Calculated properties

* W-Cu compound WCu (Pm-3m): PET-OMat-S (machine-learned potential) ΔHf 0.62 eV per atom
* LuTaO4 (P-4m2): LAK hole effective mass (harmonic mean over directions) 1.481 m0
* SbNiS3 (C2/m), P = 4.5 GPa: DFT (LDA) volume 17.3 Å3/atom
* lanthanum ytterbium aluminum oxide (LaYbAl2O6) (P-3m1), lattice parameters set to YYbAl2O6 values: DFT-HSE06 (remark: 4f levels left out) theoretical band gap 5.57 eV
* CsCl-type ScCu: PET-OMat-S (machine-learned potential) G_VRH 36.69 GPa, Hill-averaged Young's modulus 96.34 GPa, elastic tensor component C11 117.9 GPa, elastic tensor component C12 69.85 GPa, elastic tensor component C44 48.74 GPa
* Ta2Nb2VMoN6 (P-6), +2% uniaxial deformation along [0001]: DFT-r2SCAN mean strain normal to the load axis -0.408 %
* zinc vanadium selenide (ZnV2Se4) (Fd-3m): DFT-PBE volume 21.5 Å3/atom
* η-AuSn4 (Ccce): DFT-r2SCAN volume 25.4 Å3/atom; vs lab value: AuSn4 (Aea2): volume 24.84 Å³/atom (diffraction)